| formula | space group | case | theory | remark | result | experiment |
|---|---|---|---|---|---|---|
| NbV | Cmmm, #65 | +1.2% biaxial strain in the (010) plane | DFT-PBE | - | a-axis lattice constant 3.247 Å; b-axis length 4.571 Å; lattice parameter c 4.324 Å; theoretical density 7.443 g/cc; nearest-neighbor distance averaged over all atoms 2.704 Å; shortest Nb nearest-neighbour distance 2.704 Å | - |
| purple plague (AuAl2) | - | - | PET-OMAD-S (machine-learned potential) | - | atomic volume 18.0 Å³/atom | volume = 18.00 Å³/atom (diffraction) |
| Ba3SrHf2O8 | Amm2, #38 | - | DFT (r2SCAN) | - | theoretical density 7.186 g/cc; nearest-neighbor distance averaged over all atoms 2.226 Å; a-axis lattice constant 5.848 Å; b-axis length 5.848 Å; lattice parameter c 13.30 Å; average distance from the Hf site to its 6 nearest neighbors 2.077 Å | - |
| Ge3Si | C2/m | -1% biaxial strain in the (001) plane | DFT-PBEsol | - | lowest optical phonon frequency at Γ (imaginary shown as negative) 46.13 1/cm | - |
| ordered Cd0.5Zn0.5O | P3m1, #156 | +2.4% biaxial strain in the (0001) plane | PET-OMAD-S (machine-learned potential) | - | atomic volume 14.2 Å³/atom | - |
| sulfuric anhydride | R-3c, #167 | - | PET-OMat-S (machine-learned potential) | - | atomic volume 8.1 Å³/atom | SO3 (Pna21): volume = 14.34 Å³/atom (diffraction) |
| Ga2AlSb3 | Imm2, #44 | - | HSE06@PBE | - | calculated band gap 0.82 eV | - |
| CuCr2Se4 | Fd-3m | - | DFT-PBE | - | electronic density of states near the Fermi level (within about 0.4 eV) 0.340 states/eV per atom; DOS spin polarization near EF 66.78 %; max. atomic spin moment ms 2.608 μB | ordered moment = 2.8079 μB (spinel, for Cr, 4.2 K, B site) |
| ordered ZnS0.5Se0.5 | P3m1, #156 | - | PBEsol+D3(BJ) | - | atomic volume 20.1 Å³/atom | - |
| ordered AlAs0.25Sb0.75 | R3m, #160 | +1% biaxial strain in the (0001) plane | DFT-PBEsol | - | calculated lowest direct bandgap 0.374 eV | - |
| Sc2Se3 | Pnma | +2% biaxial strain in the (100) plane, other dimensions held | DFT-PBE | - | directional harmonic mean hole mass ⟨1/mh*⟩⁻¹ 0.510 m₀; E_strain 7.870 meV per atom; mean in-plane normal stress in the tension-positive convention 2.915 GPa | - |
| MnCdTe2 | R3m, #160 | - | DFT-PBEsol | not the ground state | a-axis lattice constant 4.522 Å; lattice parameter c 21.86 Å; theoretical density 5.438 g/cc; nearest-neighbor distance averaged over all atoms 2.723 Å; shortest Te nearest-neighbour distance 2.682 Å; longest Te–neighbour distance in the first coordination sphere 2.810 Å | - |